Computed values

* Mo2Te3Se (P63/mmc), temperature: 300: r²SCAN+rVV10 κL,c(300 K) from DFT (r2SCAN) + phonon BTE 2.08 W/(m K)
* LiCuBeSiS₄ (#82), temperature: 300: r2SCAN κL,c(300 K) from DFT (r2SCAN) + phonon BTE 7.83 W/(m K)
* YFe₃RhAs₁₂ (#148), temperature: 300: r2SCAN κL,c(300 K) from DFT (r2SCAN) + phonon BTE 1.80 W/(m K)
* TmBN₂ (#166), temperature: 300: r2SCAN κL,c(300 K) from DFT (r2SCAN) + phonon BTE 42.72 W/(m K)
* ZnGa₂O₄ spinel, temperature: 300: r2SCAN κL,c(300 K) from DFT (r2SCAN) + phonon BTE 23.68 W/(m K); vs experiment: thermal conductivity 22.9 W/(m K) (single crystal, 295 K, 2-omega method)
* CuAuAl2Te4 (I-4), temperature: 300: r²SCAN+rVV10 κL,c(300 K) from DFT (r2SCAN) + phonon BTE 1.15 W/(m K)
* RaSiO₃ (#2), temperature: 300: r2SCAN κL,c(300 K) from DFT (r2SCAN) + phonon BTE 0.80 W/(m K)
* LiZrPdIn (#216), temperature: 300: r2SCAN κL,c(300 K) from DFT (r2SCAN) + phonon BTE 9.94 W/(m K)